Simulation summary

- GeIn2S2Te2, ultrathin sheet: DFT (PBEsol) density of states within about 0.2 eV of the Fermi level 0.231 states/eV per atom
- ZrNbTi2Ge2Si6 (C2, #5): DFT (LDA) density of states within about 0.4 eV of the Fermi level 0.292 states/eV per atom
- zinc-blende ZnSe (F-43m, #216), -1.5% isotropic strain within the (001) plane: MACE-MPA-0 (machine-learned potential) energy relative to the unstrained cell 2.380 meV/atom, mean in-plane stress, positive in tension -1.083 GPa
- FePd2Pt (Pmmm, #47), under uniaxial strain of -0.8% in the [010] direction: EAM (force field) energy relative to the unstrained cell 0.314 meV/atom, uniaxial stress, positive in tension -0.895 GPa
- Ti2Zr2MoC5 (R3m, #160), +3% isotropic strain within the (0001) plane: RPBE density of states within about 0.2 eV of the Fermi level 0.286 states/eV per atom
- elpasolite Cs2NaYF6 (Fm-3m): WC (remark: doubtful) hole mass (harmonic mean over directions) 5.769 m_e
- iron distannide (Fmmm, #69), under uniaxial strain of -1% in the [001] direction: CHGNet 0.3.0 (machine-learned potential) volume 19.3 Å³ per atom [observed: unstrained FeSn2 (I4/mcm): volume 18.97 Å³/atom (diffraction)]
- CdZn5O6 (Pmm2, #25), +2.4% isotropic strain within the (001) plane: DFT (PBEsol) calculated band gap 0.37 eV
- Zr2W2C3 (R3m), -0.5% biaxial strain in the (0001) plane: DFT (r2SCAN) lattice constant a 3.150 Å, lattice constant c 30.81 Å, density 11.03 g/cm³, mean distance to the nearest neighbour 2.191 Å, shortest distance from W to its first shell of neighbours 2.106 Å, longest distance from W to its first shell of neighbours 2.135 Å
- barium boride (Pm-3m, #221), -1.2% isotropic strain within the (110) plane: DFT (PBEsol) (remark: doubtful; without LO-TO splitting) top optical phonon 1168 cm⁻¹
- Sc3InN4 (C2/m, #12), -1% isotropic strain within the (001) plane: LDA (VWN) calculated smallest direct gap 1.410 eV
- Al2PAs (R-3m, #166), -1% isotropic strain within the (0001) plane: DFT (PBE) density of states within about 0.2 eV of the Fermi level 0.305 states/eV per atom, mean Fermi velocity 7.327 10⁵ m/s, energy relative to the unstrained cell 1.913 meV/atom, mean in-plane stress, positive in tension -1.779 GPa
- Ce2BaSnO6 (R3, #146): r2SCANh calculated band gap 2.46 eV
- Ba3SrNb2O9 (P6_3/mmc, #194), under uniaxial strain of +1.5% in the [1-100] direction: DFT (PBEsol) lattice constant a 6.049 Å, lattice constant c 15.79 Å, density 5.559 g/cm³, mean distance to the nearest neighbour 2.152 Å, shortest distance from O to its first shell of neighbours 1.875 Å, longest distance from O to its first shell of neighbours 2.162 Å [observed: unstrained Ba3SrNb2O9 (P63/mmc): a = 6.064, c = 15.38 Å (diffraction)]
- TaNbO5 (Pm, #6), under uniaxial strain of -1.5% in the [100] direction: DFT (PBEsol) (remark: doubtful) mean electron mass 0.47 electron masses
- BiSbSe3, ultrathin sheet, both in-plane lattice constants changed by +2.4%: HSE03 (remark: doubtful) ionization potential 6.02 eV